Calculated properties

Al2GaN3 (space group P3m1)
functional: MACE-MPA-0 (machine-learned potential)
volume per atom: 11 A^3/atom

ordered In0.5Ga0.5Sb (space group P3m1)
functional: MACE-MPA-0 (machine-learned potential)
frequency of the lowest Γ-point optical mode (negative values denote imaginary frequencies): 24.10 cm^-1

24R-SiC, biaxial ε_∥ = -0.5%, (0001) plane
functional: Tersoff (force field)
volume per atom: 10 A^3/atom
measured: unstrained SiC (24-layer polytype, R3m): volume = 10.37 Å³/atom (diffraction)

TiSi (space group Cmmm), biaxial ε_∥ = -1.5%, (001) plane
functional: PBEsol
mean density of states in a window of roughly ±0.2 eV centred on E_F: 0.520 states/eV per atom
E(ε) − E(0): 3.883 meV atom⁻¹
average in-plane stress (tensile positive): -3.191 GPa

rock-salt NiO, biaxial ε_∥ = +2%, (001) plane
functional: PBEsol
remark: not the ground state
mean density of states in a window of roughly ±0.2 eV centred on E_F: 0.860 states/eV per atom
average Fermi velocity: 3.507 10⁵ m/s
spin polarization around the Fermi energy: -18.58 %
largest local spin magnetic moment μ_spin: 1.020 μB
E(ε) − E(0): 4.897 meV atom⁻¹
average in-plane stress (tensile positive): 4.501 GPa
measured: NiO (Fm-3m): ordered moment = 1.94 μB (for Ni, at 2 K, by neutron diffraction, on a powder)

Na5CoSO2 (space group P4/mmm), -1.5% biaxial strain in the (001) plane
functional: vdW-DF-cx
largest local spin magnetic moment μ_spin: 1.702 μB

MoSe2, isolated sheet
functional: PBE0@PBE
calculated smallest valence-to-conduction band gap at the same k-point: 2.735 eV

Bh CoPt
functional: revTPSS
mean density of states in a window of roughly ±0.2 eV centred on E_F: 0.930 states/eV per atom
average Fermi velocity: 3.961 10⁵ m/s
spin polarization around the Fermi energy: -62.82 %
largest local spin magnetic moment μ_spin: 1.929 μB
measured: CoPt (CuAuI type, P4/mmm): ordered moment = 1.6 μB (for Co, atomically ordered)

CdBr2, isolated sheet
functional: PBE0@PBE
calculated electronic band gap: 5.3 eV

HgZnNCl (space group P3m1)
functional: PBE+D3(BJ)
formation energy per atom: 0.1 eV atom⁻¹

Sn2BiTaO6 (space group Fm-3m)
functional: HSE06@PBE
calculated electronic band gap: 1.3 eV

Th2Cu (space group I4/mcm)
functional: PBEsol
Hill shear modulus: 33.70 GPa
Young's modulus (Voigt–Reuss–Hill average): 88.97 GPa
elastic stiffness coefficient c11: 132.2 GPa
elastic stiffness coefficient c12: 66.94 GPa
elastic stiffness coefficient c13: 57.64 GPa
elastic stiffness coefficient c33: 116.1 GPa

Tl2SnPbI6 (space group P4/mmm)
functional: PBE
average electron effective mass: 0.11 mₑ

Ni3Ag3Sn2 (space group Pm)
functional: PBEsol
distance from nickel to the closest atom in its first coordination shell: 2.505 angstrom
longest Ni bond length in the first coordination shell: 2.984 angstrom

GaAlAsSb (space group P3m1), biaxial ε_∥ = -1.5%, (0001) plane
functional: PET-MAD-S 1.6 (machine-learned potential)
frequency of the lowest Γ-point optical mode (negative values denote imaginary frequencies): 57.73 cm^-1

rock-salt RbBr (space group Fm-3m)
functional: PBE+SOC
volume per atom: 43 A^3/atom
measured: volume = 40.65 Å³/atom (diffraction)

HfZrSn2O8 (space group Pmmm)
functional: PBE
incompressibility: 186 GPa

AsCl3 (space group P2_12_12_1), uniaxial strain ε = -3% along [001]
functional: r2SCAN+D3(BJ)
unit-cell edge length a: 4.211 angstrom
unit-cell edge length b: 9.438 angstrom
c-axis lattice parameter: 10.98 angstrom
calculated density: 2.759 g/cm^3
average nearest-neighbor distance: 2.189 angstrom
distance from chlorine to the closest atom in its first coordination shell: 2.185 angstrom
measured: AsCl3 (P212121): a = 4.296 Å (221 K, X-ray diffraction, on the paper's own axes)

SnReS4 (space group P2/m)
functional: LDA
mean density of states in a window of roughly ±0.2 eV centred on E_F: 0.617 states/eV per atom

Ba10InAl10Sb (space group Pmm2)
functional: r2SCAN+SOC
mean density of states in a window of roughly ±0.4 eV centred on E_F: 0.452 states/eV per atom

NiAg3 (space group I4/mmm)
functional: PBE
calculated density: 9.915 g/cm^3
average nearest-neighbor distance: 2.821 angstrom
unit-cell edge length a: 4.024 angstrom
c-axis lattice parameter: 7.907 angstrom
⟨d_NN⟩ (Ag site, 12-fold coordination): 2.829 angstrom

Sb2STe2 (space group R3m), at 1.5 GPa
functional: PBE+D3
remark: without LO-TO splitting
top zone-centre optical mode: 209 cm^-1

ordered Ge0.75Si0.25O2 (space group Cc)
functional: PW91
remark: doubtful: it includes the strain energy of another functional's geometry
ΔE relative to the P2/m configuration: -2.016 meV atom⁻¹

K5F3Cl2 (space group R-3m), at 3 GPa
functional: PBEsol
volume per atom: 21 A^3/atom